DFT results

Within r2SCAN, Al2NP [No. 115] is found to have a compression modulus of 130 GPa.

Within r²SCANh, In2Ga3AlSb6 [P3m1] is found to have a calculated E_gap of 0.4 eV.

Mn3Fe3Sn2 [No. 187] was studied in LDA, where its density of states N(E) averaged over approximately EF ± 0.2 eV equals 0.898 states/eV per atom, its spin polarisation in the vicinity of the Fermi level equals 22.68 % and its largest on-site spin moment equals 1.698 μB.

In6P5As [C222] (+2.4% biaxial strain in the (001) plane) was studied in HSE06@PBE, where its calculated E_gap equals 0.8 eV.

rutile TiO2 [P42/mnm] (+0.75% uniaxial strain along [001]) was studied in revPBE, where its calculated direct band gap equals 1.888 eV. As measured, unstrained TiO2 (rutile, P42/mnm) has a smallest direct gap of 3.2 eV.

Within LDA, In2AlAs2Sb [No. 44] (uniaxial strain ε = -1.2% along [001]) is found to have an average volume per atom of 27 A^3/atom.

Within LDA, Sb2SeTe2 [No. 12] (biaxial ε∥ = +1%, (001) plane) (remark: doubtful: the gap is so narrow that the bands may be crossed or inverted) is found to have a calculated E_gap of 0.0 eV. Experiment gives unstrained Sb2SeTe2 (alloy, R-3m) a band gap of 0.24 eV (300 K, infrared transmission).

Within PW91, cubic perovskite BaTiO3 (+5.4% [110]/[001] shear strain) is found to have a calculated E_gap of 1.7 eV. As measured, unstrained BaTiO3 (Pm-3m) has a band gap of 3.41 eV (thermal gap from high-temperature equilibrium conductivity (above 600 C), conductivity minimum vs PO2).